Compound  Symmetry  Case  Functional  Volume [Å^3/atom]  experimental value
intermetallic FeRuAl2  P4/mmm, No. 123  -  DFT-r2SCAN  12.9  -
intermetallic LaAg2AlIn  I4mm, No. 107  superlattice with a 1 + 1 repeat  TM  22.4  -
ordered IrRh2Al1.5Ga1.5  Pmmm, No. 47  superlattice with a 1 + 1 repeat  DFT-HSE06  13.3  -
rock-salt ZrC  Fm-3m  -  mBEEF  12.9  volume = 12.98 Å³/atom (298 K, diffraction)
magnesium copper tin sulfide MgCu2SnS4  P-42m, No. 111  -  DFT (LDA)  19.6  -
fergusonite TaLuO4  C2/c, No. 15  -  DFT-PBEsol  11.7  TaLuO4 (P2/c): volume = 11.92 Å³/atom (diffraction)
lead oxide PbO  Pmn2_1, No. 31  -  rev-vdW-DF2  19.1  PbO (P4/nmm): volume = 19.64 Å³/atom (diffraction)
TiNiGe  Pnma  -  PET-OMat-S (machine-learned potential)  14.0  -
BaPdAgBiSb  P4/nmm  1 + 1 superlattice  DFT-PBEsol  25.7  -
VNbKCsN4  Pmm2, No. 25  superlattice with a 2 + 2 repeat  DFT-r2SCAN  19.6  -
HfPtCo2Ni2  P-4m2  2 + 2 superlattice  SevenNet-0 (machine-learned potential)  12.8  -
BaSrAu2As2  P-6m2  2 + 2 superlattice  DFT-r2SCAN  26.1  -